Compound; Space group; System; Method; Remark; Result; lab value
orthorhombic CrCS; Pmn2_1, orthorhombic; neutral vacancy on the C sublattice (V_C), 24-atom cell, from the pure elements; WC; doubtful: it includes the strain energy of another functional's geometry; formation energy -1.01 eV; -
fcc nickel; -; -; WC; -; "density of states at the Fermi level 1.707 states/eV per atom; mean Fermi velocity 2.902 10⁵ m/s; spin polarisation near the Fermi level -79.53 %; largest spin moment on one atom 0.699 μB"; ordered moment = 0.6 μB (for Ni, reduced to saturation at 0 K)
orthorhombic FeNiB2(010) surface; Amm2, orthorhombic; 7.1 Å film; DFT (PBEsol); -; surface energy 3.34 J/m²; -
orthorhombic AuAlSe2; Pmn2_1, orthorhombic; 2D slab, 1 layer; PBE+D3; doubtful; electron affinity 4.46 eV; -
HfZr2CN2; P3m1; Ti substituting for Hf, 1 in 4; DFT (PBE); -; "lattice constant a 3.253 Å; lattice constant c 7.952 Å; mean distance from the doped site to its 6 nearest neighbours 2.266 Å; change in volume per atom -1.273 %"; -
tetragonal V2CrFe; P4/mmm, tetragonal; -; DFT (PBEsol); -; "lattice constant a 2.857 Å; lattice constant c 5.722 Å; density 7.458 g/cm³; mean distance to the nearest neighbour 2.470 Å; shortest distance between two atoms 2.466 Å"; -
cubic magnesium monoxide; Fm-3m, cubic; neutral H in an interstitial position (H_i), 32-atom cell; DFT (PBE); -; largest shift of a host atom 0.113 Å; -
orthorhombic ordered In0.8Ga0.2P; Imm2, orthorhombic; -; DFT (PBE); -; electron effective mass 0.07 electron masses; -